* FePdS2 (P-6m2), -2% uniaxial strain along [0001]: PBEsol+DMFT largest local d moment surviving at long times in the paramagnet 0.543 μ_B, maximum instantaneous local moment of a d shell 1.759 μ_B, quasi-particle mass in units of the bare band mass 1.520
* B4N2PSb (#8): PET-OMat-S (machine-learned potential) ΔH_f 0.04 eV/atom
* Zr2Ti2Zn (#65): PET-OMat-S (machine-learned potential) V/N 19.2 A^3/atom
* PbAl2O4 (#11): AM05 CBM effective mass 0.88 m_0
* AlSiTe3 (C2/m): r2SCAN+D3(BJ) ΔH_f -0.32 eV/atom
* PdTiNi2Ge2 (P-6m2), on the lattice of PdCoNi2Ge2: HSE electronic DOS in a window of about ±0.2 eV centered on the Fermi energy 0.387 states/eV per atom
* C6H4BrNO (#4), at 3 GPa: rVV10 (remark: without LO-TO splitting) highest phonon wavenumber at q = 0 (without LO–TO splitting) 3182 cm^-1
* MnPd4 (P-1), +1% uniaxial strain along [010]: DFT-LDA calculated electronic band gap 0.00 eV
* MnAl3 (#136), +1.6% biaxial strain in the (001) plane: r²SCAN maximum local spin moment 1.171 μ_B
* C5FeO5 (#15), -1% biaxial strain in the (001) plane: r2SCAN+rVV10 V/N 14.6 A^3/atom; vs observed: unstrained C5FeO5 (C2/c): volume = 16.01 Å³/atom (diffraction)
* NaCu3ZrSe2S2 (Cmm2): r²SCAN hole conductivity effective mass (directional harmonic mean) 0.815 m_0, median optical transition energy 5.419 eV
* Pt2CuZn (#139): PET-OMAD-S (machine-learned potential) V/N 13.6 A^3/atom
* Rb3CrH6 (#225): PBEsol+SOC (remark: doubtful) CBM effective mass 0.67 m_0
* Fe6CSi2 (P-62m), spins ferromagnetic: HSE ΔH_f 0.04 eV/atom
* LaAuZn (#62): HSE calculated electronic band gap 0.00 eV
* TiNiCo2 (#123), at 7.5 GPa: GGA-PBEsol volume strain ε_V -3.224 %
* CdHgZn6Te8 (#8), +1.5% uniaxial strain along [010]: r²SCAN hole conductivity effective mass (directional harmonic mean) 0.276 m_0, strain energy per atom 1.125 meV per atom, uniaxial stress (tension positive) 0.815 GPa
* NbAl6 (#12), -1.6% uniaxial strain along [001]: r²SCAN electronic DOS in a window of about ±0.2 eV centered on the Fermi energy 0.467 states/eV per atom, strain energy per atom 2.445 meV per atom, uniaxial stress (tension positive) -2.779 GPa
* BaPbTiSe4 (P21/m): r²SCAN V/N 30.7 A^3/atom
* Sr2Ca2SiGe (#74), +3% biaxial strain in the (001) plane: HSE V/N 32.8 A^3/atom
* CaBi2TiO6 (R3): SevenNet-l3i5 (machine-learned potential) lowest ω_opt(Γ) (< 0 if imaginary) 84.33 cm^-1
* CuTi4Al5 (#123): r2SCAN+SOC electronic DOS in a window of about ±0.2 eV centered on the Fermi energy 0.653 states/eV per atom
* La2Hf2O5Se2 (#139): B3PW91 calculated smallest direct gap 3.243 eV, median optical transition energy 8.064 eV
* Sn2TiO4 (#135), -3% uniaxial strain along [110]: GGA-PBEsol calculated smallest direct gap 1.018 eV; vs observed: Sn2TiO4 (P42/mbc): optical gap = 1.5 eV (roughly, the onset of the photovoltage, at an unstated temperature, by surface photovoltage spectroscopy, on a powder)